Q: What does rVV10 give for HfSeTe [P3m1] (+3% (0001) biaxial strain)?
A: The mean atomic volume is 29.9 Å^3/atom.

Q: What does r2SCAN give for CaLu2Ru [P4/mmm]?
A: The enthalpy of formation is -0.30 eV atom⁻¹.

Task: estimate the GAM result for VMoN [Imma].
Answer: DOS near EF (about ±0.2 eV) 0.533 states/eV per atom

Q: What does LDA give for monoclinic aluminum niobate [C2/m]?
A: The mean atomic volume is 11.5 Å^3/atom.

Task: estimate the r2SCAN result for Zr₄AgAl₃ [I4/mmm].
Answer: enthalpy of formation -0.37 eV atom⁻¹

Task: estimate the PET-OMAD-S (machine-learned potential) result for NbAg₄ [I4/m] (-1% (001) biaxial strain) (remark: without LO-TO splitting).
Answer: ω_max(Γ) 188 cm-1

Task: estimate the PBEsol result for In₄AsBi₃ [R3m].
Answer: single-crystal elastic constant C33 68.00 GPa, single-crystal elastic constant C44 14.05 GPa, Poisson's ratio (Hill) 0.325, longitudinal sound speed in the polycrystalline material 2.959 km s⁻¹, aggregate shear-wave velocity VS 1.508 km s⁻¹ and Debye temperature ΘD from the average sound velocity 153.2 K

Q: What does PET-OMAD-S (machine-learned potential) give for Hg3CdS2Se2 [Cmm2]?
A: The mean atomic volume is 26.9 Å^3/atom.

Q: What does r2SCAN give for InGa₃P₂As₂ [P3m1] (remark: without LO-TO splitting)?
A: The ω_max(Γ) is 370 cm-1.

In the lab, GeCrTe3 (R-3) shows an ordered moment of 3 μB (layered van der Waals crystal, ferromagnetic, single crystal, for Cr, 10 K, magnetization).
Q: What does HSE06 give for GeCrTe₃ [R3̄]?
A: The maximum spin magnetic moment on a single atom is 3.448 μB.

Task: estimate the PBEsol on HSE06 bands+SOC result for rocksaline MgMoN₂.
Answer: μn (directional avg., T = 300 K) 156.7 cm²/Vs, electron mobility (⊥ c, 300 K) 235.0 cm²/Vs, c-axis component of the electron mobility tensor at 300 K 0.005 cm²/Vs, average electron mobility μe parallel to the strain plane at 300 K 117.5 cm²/Vs, mobility of electrons along the normal to the strained plane at T = 300 K 235.0 cm²/Vs and Tr(μh)/3 at T = 300 K 509.0 cm²/Vs

As measured, TaAl3 (I4/mmm) has a volume of 15.75 Å³/atom (293 K, diffraction).
Q: What does LDA give for tantalum trialuminide [P4/mmm]?
A: The mean atomic volume is 15.9 Å^3/atom.

Q: What does WC give for Pb₆Se₃TeS₂ [C2/m] (remark: doubtful: it includes the strain energy of another functional's geometry)?
A: The enthalpy of formation is -0.49 eV atom⁻¹.

Q: What does PET-MAD-S 1.6 (machine-learned potential) give for TiAl₂Si [Cmcm]?
A: The min. optical phonon freq. at Γ (imag. as negative) is 100.4 cm-1.

Q: What does PBEsol give for CdGa2O4 [P-42m] (remark: doubtful: two programs disagree under PBEsol)?
A: The optical birefringence (extraordinary minus ordinary) is -0.031.

Q: What does MACE-MPA-0+D3(BJ) (machine-learned potential) give for GaSBr [Pmn2₁]?
A: The bulk modulus K is 17 GPa.